Simulation summary

With r2SCAN+rVV10, we obtain for the (10-11) surface of hexagonal BiK<sub>3</sub> (P6<sub>3</sub>/mmc) a surface energy of 0.29 J/m^2.
In experiments on CaV4O9 (P4/n), the volume is 12.42 Å³/atom (diffraction). With r2SCAN+U, we obtain for CaV4O9 (P4/n) a volume per atom of 12.3 Å3/atom.